formula & symmetry & case & expt. & functional & remark & result \\
\hline
Ir(111) with a 0.25 ML nitrogen adlayer & - & - & - & DFT-PBEsol & the added element's arrangement is assumed & electron work function 5.78 eV \\
Al₃Ta & I4/mmm & (112) facet, axes: 3.8 × 3.8 × 8.6 Å & Al3Ta (phase not stated): work function 3 eV (1500 K, approximate) & rev-vdW-DF2 & not checked against measurements & electron work function 4.52 eV \\
Rh & Fm-3m & (112) surface, unreconstructed, vicinal to (111) & Rh (fcc, Fm-3m): work function 4.8 eV (photoelectric) & DFT-PBEsol & not checked against measurements & electron work function 4.98 eV \\
CoSi₂ & Fm-3m & (311) facet, fluorite-type structure, 16.0 Å slab, relaxed in the 1×1 cell, cut between atomic planes 0.40 Å apart, with Co outermost on one side and Si on the other & - & DFT-r2SCAN & may be of another magnetic state; r2SCAN probably overstates the clean faces' magnetism & electron work function (on the side cut with Co outermost) 5.25 eV; electron work function (on the side cut with Si outermost) 4.76 eV \\
VSi₂ & P6₂22 & (10-11) facet, outer planes as cut: Si/VSi/V/VSi at depths of 0.0/0.5/1.1/1.7 Å & VSi2 (P6222): work function 3.2 eV (298 K) & r2SCAN+rVV10//rev-vdW-DF2 & not checked against measurements & electron work function 4.71 eV \\
Ta & Im-3m & (4 3 -1) surface, unreconstructed, vicinal to (110) & - & DFT-PBEsol & not checked against measurements & electron work function 4.38 eV \\
TaSi₂ & P6₄22 & (10-12) facet, outer planes as cut: TaSi/Si/Si/Si at depths of 0.0/0.4/0.8/0.9 Å & TaSi2 (P6222): work function 4.71 eV (298 K) & optB88-vdW//rev-vdW-DF2 & not checked against measurements & electron work function 4.57 eV \\
NiSi & Pnma & (111) surface, outer planes as cut: Si/Ni/Ni/Si at depths of 0.0/0.7/1.0/1.7 Å, axes: 5.2 × 3.4 × 5.6 Å & NiSi (Pnma): work function 4.82 eV & rev-vdW-DF2 & not checked against measurements; the surface reconstructs far from this termination & electron work function 4.93 eV \\
Al₃Sc & Pm-3m & (111) facet, L12 structure, 16.5 Å slab, relaxed in the 1×1 cell, cut between atomic planes 2.36 Å apart, with Al and Sc outermost on both sides & - & DFT-r2SCAN & - & electron work function 4.37 eV \\
CoSi & P213 & (301) surface, outer planes as cut: Co/Co/Co/Co at depths of 0.0/0.2/0.3/0.5 Å & CoSi (P213): work function 4.87 eV (polycrystal) & rev-vdW-DF2 & not checked against measurements & electron work function 4.65 eV \\
Pb-substituted Cu(111) with 25% Pb in the first atomic layer & - & - & - & RPBE & the added element's arrangement is assumed & electron work function 3.82 eV \\
NiSi₂ & - & (132) facet, CaF₂ structure, non-reconstructed, cut off-axis from (111), complete Si–Ni–Si sandwich atop each terrace, step-edge termination with the next-to-lowest PBEsol energy midway between the Si-rich and Ni-rich limits, fewest neighbors on Si (5), 1 more Si per edge repeat than bulk and terraces account for & - & LDA on rescaled PBEsol geometries & not checked against measurements & electron work function 4.90 eV \\
IrAl & Pm-3m & (210) facet, outer planes as cut: Al/Ir/Al/Ir at depths of 0.0/0.7/1.3/2.0 Å & - & RPBE//rev-vdW-DF2 & not checked against measurements & electron work function 4.01 eV \\
NiAl & Pm-3m & (430) facet, unreconstructed, vicinal to (110), most stable step-edge termination (PBEsol, mid-range chemical potentials), lowest-coordinated atom 8-fold Al, excess of 0.5 Al atoms per period relative to bulk plus terraces & NiAl (Pm-3m): work function 4.8 eV (single crystal, (110) face) & RPBE on rescaled PBEsol geometries & not checked against measurements & electron work function 4.42 eV \\
Ag & Fm-3m & (557) facet, vicinal to (111), no surface reconstruction & Ag (Fm-3m): work function 4.7 eV (mean of literature values) & LDA on rescaled PBEsol geometries & not checked against measurements & electron work function 4.79 eV \\
bare Co(0001) & - & - & - & r2SCAN+rVV10 & - & electron work function 5.10 eV \\
Ru & P6₃/mmc & (3-1-20) facet, vicinal, unreconstructed, terrace plane: (10-10), terrace termination: short d12, edge termination: lowest PBEsol energy, min. CN: 7 (Ru) & Ru (hcp, P63/mmc): work function 4.52 eV (photoelectric) & LDA on rescaled PBEsol geometries & not checked against measurements & electron work function 4.84 eV \\
CuAl & C2/m & (001) facet, outer planes as cut: Cu/Cu/Al/AlCu at depths of 0.0/0.1/1.3/1.4 Å, axes: 12.1 × 4.1 × 6.9 Å & - & optB88-vdW//rev-vdW-DF2 & not checked against measurements & electron work function 4.92 eV \\
PdAl & P2₁3 & (201) facet, outer planes as cut: Pd/Pd/Pd/Al at depths of 0.0/0.4/0.6/0.8 Å & - & RPBE//rev-vdW-DF2 & not checked against measurements & electron work function 4.10 eV \\
Ni₂Si & Pnma & (111) facet, outer planes as cut: Ni/Ni/Si/Si at depths of 0.0/0.2/0.7/0.9 Å, axes: 5.0 × 3.7 × 7.0 Å & Ni2Si (Pnma): work function 4.9 eV & r2SCAN+rVV10//rev-vdW-DF2 & not checked against measurements & electron work function 4.78 eV \\
WAl5 & P6322 & (10-11) surface, outer planes as cut: Al/Al/W/Al at depths of 0.0/0.3/0.6/1.0 Å & - & optB88-vdW//rev-vdW-DF2 & not checked against measurements & electron work function 4.31 eV \\
C & Fd-3m & (110) facet, stepped cleavage, 18.9 Å slab model with lateral cell dimensions of 2.52 × 7.12 Å & C (diamond, Fd-3m): work function 4.8 eV (natural diamond) & DFT-r2SCAN & - & electron work function 4.79 eV \\
Mo5Si3 & I4/mcm & (110) surface, outer planes as cut: Mo2/Si/Mo2/Si2 at depths of 0.0/0.9/1.0/2.1 Å, axes: 9.7 × 9.7 × 4.9 Å & - & optB88-vdW//rev-vdW-DF2 & not checked against measurements & electron work function 4.63 eV \\
RuAl & Pm-3m & (6 -1 1) facet, unreconstructed, vicinal to Al-ended (100), second lowest-energy edge termination in PBEsol at midway chemical potentials, whose least coordinated atom is Al with 4 neighbours, with 1 more Al atom per period than the crystal and its terraces would have & - & LDA on rescaled PBEsol geometries & not checked against measurements & electron work function 3.77 eV \\